GaAl₃N₄ [Cm] (+0.5% (001) biaxial strain) was studied in DFT-PBEsol, where its volume per atom equals 11 A^3/atom. Within PET-MAD-S 1.6 (machine-learned potential), Ba₄Nb₂O₉ [P6₃/m] is found to have a volume per atom of 18 A^3/atom. pre-perovskite lead(II) titanate [I4/m] was studied in MACE-MPA-0 (machine-learned potential), where its volume per atom equals 15 A^3/atom. As measured, it has a volume of 14.65 Å³/atom (293 K, diffraction). Within DFT-PBEsol, ScAlO3 [C2/m] is found to have a volume per atom of 11 A^3/atom. In the lab, ScAlO3 (Pnma) shows a volume of 9.30 Å³/atom (283 K, diffraction).